{"compound": "bismuth indium gallium sulfide (BiIn₂GaS₆)", "space_group": "R3, No. 146", "method": "SevenNet-0 (machine-learned potential)", "elastic stiffness constant C44 [GPa]": 14.02}
{"compound": "tin zirconium oxide (SnZrO₃)", "space_group": "Pm3̄m, No. 221", "method": "GGA-PBE", "elastic stiffness constant C44 [GPa]": 60.22, "Poisson's ratio νH in the Hill approximation": 0.293, "polycrystalline longitudinal elastic wave velocity vl [km s⁻¹]": 6.632, "shear sound speed (polycrystalline) [km s⁻¹]": 3.586, "Debye temperature from elastic constants [K]": 486.7}
{"compound": "AuAgCd2", "space_group": "Fm-3m", "method": "r2SCAN+D3(BJ)", "elastic stiffness constant C44 [GPa]": 56.38, "Poisson's ratio νH in the Hill approximation": 0.413}
{"compound": "intermetallic PdCuIr₄", "space_group": "P4/mmm, No. 123", "method": "MACE-MPA-0 (machine-learned potential)", "elastic stiffness constant C44 [GPa]": 83.64, "Poisson's ratio νH in the Hill approximation": 0.368, "polycrystalline longitudinal elastic wave velocity vl [km s⁻¹]": 4.242, "shear sound speed (polycrystalline) [km s⁻¹]": 1.936, "Debye temperature from elastic constants [K]": 253.1}
{"compound": "trigonal Te", "space_group": "P3121", "method": "LDA", "elastic stiffness constant C44 [GPa]": 60.85, "Poisson's ratio νH in the Hill approximation": 0.254, "polycrystalline longitudinal elastic wave velocity vl [km s⁻¹]": 3.647, "shear sound speed (polycrystalline) [km s⁻¹]": 2.095, "Debye temperature from elastic constants [K]": 220.2, "experiment": "C44 31.4 GPa (trigonal, single crystal), Poisson's ratio 0.33 (hexagonal), longitudinal speed of sound 2610 m/s (hexagonal, 293 K), transverse speed of sound 1.41 km/s (polycrystal, 98% dense, ultrasonic pulse-echo), Debye temperature 152 K (calorimetric, handbook value)"}
{"compound": "PtCu2Al", "space_group": "R-3m", "method": "PET-OMat-S (machine-learned potential)", "elastic stiffness constant C44 [GPa]": 36.54}
{"compound": "yttrium indium nitride (YInN₂)", "space_group": "P4/nmm, No. 129", "method": "PET-MAD-S 1.6 (machine-learned potential)", "elastic stiffness constant C44 [GPa]": 115.4, "Poisson's ratio νH in the Hill approximation": 0.223, "polycrystalline longitudinal elastic wave velocity vl [km s⁻¹]": 6.475, "shear sound speed (polycrystalline) [km s⁻¹]": 3.867, "Debye temperature from elastic constants [K]": 532.6}
{"compound": "CdCl2-type cobalt chloride", "method": "rVV10", "elastic stiffness constant C44 [GPa]": 6.29, "largest on-site spin moment [Bohr magnetons]": 2.505, "Poisson's ratio νH in the Hill approximation": 0.315, "experiment": "ordered moment 3.1 μB (rhombohedral, for Co, neutron diffraction)"}
{"compound": "Ba₃Y₂O₅F₂", "space_group": "I4/mmm, No. 139", "method": "SevenNet-0 (machine-learned potential)", "elastic stiffness constant C44 [GPa]": 28.71, "Poisson's ratio νH in the Hill approximation": 0.309, "polycrystalline longitudinal elastic wave velocity vl [km s⁻¹]": 5.082, "shear sound speed (polycrystalline) [km s⁻¹]": 2.670, "Debye temperature from elastic constants [K]": 334.4}
{"compound": "Li2TaSbO6", "space_group": "R3", "method": "PET-OMat-S (machine-learned potential)", "elastic stiffness constant C44 [GPa]": 132.6, "Poisson's ratio νH in the Hill approximation": 0.197, "polycrystalline longitudinal elastic wave velocity vl [km s⁻¹]": 6.662, "shear sound speed (polycrystalline) [km s⁻¹]": 4.092, "Debye temperature from elastic constants [K]": 609.5}
{"compound": "In₄TeSe₂S", "space_group": "P3m1, No. 156", "method": "LDA", "elastic stiffness constant C44 [GPa]": 9.16, "Poisson's ratio νH in the Hill approximation": 0.284}
{"compound": "La2FeBiO6", "space_group": "R-3", "method": "GGA-PBE", "remark": "not the ground state", "elastic stiffness constant C44 [GPa]": 25.70, "largest on-site spin moment [Bohr magnetons]": 3.772, "Poisson's ratio νH in the Hill approximation": 0.331, "polycrystalline longitudinal elastic wave velocity vl [km s⁻¹]": 4.671, "shear sound speed (polycrystalline) [km s⁻¹]": 2.346, "Debye temperature from elastic constants [K]": 318.1}
{"compound": "vanadium tin sulfide (VSnS₄)", "space_group": "P3m1, No. 156", "method": "PET-OMat-S+D3(BJ) (machine-learned potential)", "elastic stiffness constant C44 [GPa]": 7.19, "Poisson's ratio νH in the Hill approximation": 0.272}
{"compound": "Ga₆Al₂NAs₇", "space_group": "P3m1, No. 156", "method": "GFN1-xTB (tight binding)", "elastic stiffness constant C44 [GPa]": 23.11, "Poisson's ratio νH in the Hill approximation": 0.307, "hardness (Vickers, empirical estimate) [GPa]": 4.154, "polycrystalline longitudinal elastic wave velocity vl [km s⁻¹]": 4.547, "shear sound speed (polycrystalline) [km s⁻¹]": 2.401, "Debye temperature from elastic constants [K]": 285.3}
{"compound": "HfTa₂CN₂", "space_group": "P3̄m1, No. 164", "method": "MACE-MPA-0 (machine-learned potential)", "elastic stiffness constant C44 [GPa]": 157.5}
{"compound": "intermetallic NbRh₃", "space_group": "Pm3̄m, No. 221", "method": "GGA-PBE", "elastic stiffness constant C44 [GPa]": 180.7}
{"compound": "bismuth gallium oxide (BiGaO₃)", "space_group": "P6₃/mmc, No. 194", "method": "GGA-PBEsol", "elastic stiffness constant C44 [GPa]": 88.90, "Poisson's ratio νH in the Hill approximation": 0.366, "polycrystalline longitudinal elastic wave velocity vl [km s⁻¹]": 5.183, "shear sound speed (polycrystalline) [km s⁻¹]": 2.381, "Debye temperature from elastic constants [K]": 335.8}
{"compound": "half-Heusler MgCuSn", "method": "GGA-PBEsol", "elastic stiffness constant C44 [GPa]": 40.21, "Poisson's ratio νH in the Hill approximation": 0.271, "polycrystalline longitudinal elastic wave velocity vl [km s⁻¹]": 4.609, "shear sound speed (polycrystalline) [km s⁻¹]": 2.582, "Debye temperature from elastic constants [K]": 318.4}
{"compound": "B2 cobalt aluminide", "method": "GGA-PBEsol", "elastic stiffness constant C44 [GPa]": 152.4, "shear sound speed (polycrystalline) [km s⁻¹]": 4.329, "Debye temperature from elastic constants [K]": 638.3, "experiment": "Debye temperature 630 K (calorimetric, adiabatic low-temperature calorimetry)"}
{"compound": "zinc gallium carbide (Zn₂Ga₂C₃)", "space_group": "R3m, No. 160", "method": "PET-OMat-S (machine-learned potential)", "elastic stiffness constant C44 [GPa]": 44.47}
{"compound": "Ga3P2As", "space_group": "P3m1", "system": "on the lattice of In3P2As", "method": "r2SCAN+rVV10", "elastic stiffness constant C44 [GPa]": 33.40, "Poisson's ratio νH in the Hill approximation": -0.035, "polycrystalline longitudinal elastic wave velocity vl [km s⁻¹]": 4.360, "shear sound speed (polycrystalline) [km s⁻¹]": 3.135, "Debye temperature from elastic constants [K]": 339.2}
{"compound": "Ta3Nb3CN2", "space_group": "P3m1", "method": "MACE-MPA-0 (machine-learned potential)", "elastic stiffness constant C44 [GPa]": 51.52}
{"compound": "bismuth titanium aluminum oxide (Bi₂TiAlO₆)", "space_group": "P4/mmm, No. 123", "method": "SevenNet-l3i5 (machine-learned potential)", "elastic stiffness constant C44 [GPa]": 60.58, "Poisson's ratio νH in the Hill approximation": 0.348, "polycrystalline longitudinal elastic wave velocity vl [km s⁻¹]": 5.604, "shear sound speed (polycrystalline) [km s⁻¹]": 2.705, "Debye temperature from elastic constants [K]": 399.5}
{"compound": "sulfur", "space_group": "P3₁21, No. 152", "method": "PET-OMat-S (machine-learned potential)", "elastic stiffness constant C44 [GPa]": 0.81, "Poisson's ratio νH in the Hill approximation": 0.222, "experiment": "S (amorphous, glassy): Poisson's ratio 0.379 (273 K)"}
{"compound": "rock-salt mercury telluride", "method": "r²SCAN", "elastic stiffness constant C44 [GPa]": 16.15, "Poisson's ratio νH in the Hill approximation": 0.351, "polycrystalline longitudinal elastic wave velocity vl [km s⁻¹]": 2.832, "shear sound speed (polycrystalline) [km s⁻¹]": 1.357, "Debye temperature from elastic constants [K]": 149.0, "experiment": "HgTe (F-43m): Poisson's ratio 0.344 (isotropic average of measured elastic constants), longitudinal speed of sound 2.76 km/s (298 K), Debye temperature 141.5 K"}
{"compound": "Mn₄S₂TeSe", "space_group": "P6̄m2, No. 187", "method": "MACE-MPA-0 (machine-learned potential)", "remark": "not the ground state", "elastic stiffness constant C44 [GPa]": 24.43, "Poisson's ratio νH in the Hill approximation": 0.241, "polycrystalline longitudinal elastic wave velocity vl [km s⁻¹]": 3.571, "shear sound speed (polycrystalline) [km s⁻¹]": 2.085, "Debye temperature from elastic constants [K]": 256.5}
{"compound": "Zn₂SeTe", "space_group": "R3m, No. 160", "method": "Stillinger-Weber (force field)", "elastic stiffness constant C44 [GPa]": 28.30, "Poisson's ratio νH in the Hill approximation": 0.316, "polycrystalline longitudinal elastic wave velocity vl [km s⁻¹]": 4.722, "shear sound speed (polycrystalline) [km s⁻¹]": 2.447, "Debye temperature from elastic constants [K]": 276.6}
{"compound": "intermetallic WTa₃", "space_group": "P4/mmm, No. 123", "method": "EAM (force field)", "elastic stiffness constant C44 [GPa]": 101.1, "Poisson's ratio νH in the Hill approximation": 0.331, "polycrystalline longitudinal elastic wave velocity vl [km s⁻¹]": 4.335, "shear sound speed (polycrystalline) [km s⁻¹]": 2.177, "Debye temperature from elastic constants [K]": 280.9}
{"compound": "intermetallic Ru₂PtNi", "space_group": "P3m1, No. 156", "method": "PET-OMat-S (machine-learned potential)", "elastic stiffness constant C44 [GPa]": 69.92, "Poisson's ratio νH in the Hill approximation": 0.327, "polycrystalline longitudinal elastic wave velocity vl [km s⁻¹]": 5.226, "shear sound speed (polycrystalline) [km s⁻¹]": 2.650, "Debye temperature from elastic constants [K]": 370.1}
{"compound": "rock-salt vanadium carbide", "space_group": "Fm3̄m, No. 225", "method": "LDA", "elastic stiffness constant C44 [GPa]": 212.0, "Poisson's ratio νH in the Hill approximation": 0.217, "polycrystalline longitudinal elastic wave velocity vl [km s⁻¹]": 10.51, "shear sound speed (polycrystalline) [km s⁻¹]": 6.314, "Debye temperature from elastic constants [K]": 1017, "experiment": "Poisson's ratio 0.22 (298 K)"}
{"compound": "silver gallium tin oxide (AgGaSn₂O₆)", "space_group": "R3, No. 146", "method": "SevenNet-0 (machine-learned potential)", "elastic stiffness constant C44 [GPa]": 32.78, "Poisson's ratio νH in the Hill approximation": 0.349, "polycrystalline longitudinal elastic wave velocity vl [km s⁻¹]": 5.402, "shear sound speed (polycrystalline) [km s⁻¹]": 2.604, "Debye temperature from elastic constants [K]": 377.3}
{"compound": "strontium zirconium ruthenium oxide (Sr₂ZrRuO₆)", "space_group": "P4/mmm, No. 123", "method": "MACE-MPA-0 (machine-learned potential)", "remark": "not the ground state", "elastic stiffness constant C44 [GPa]": 60.93}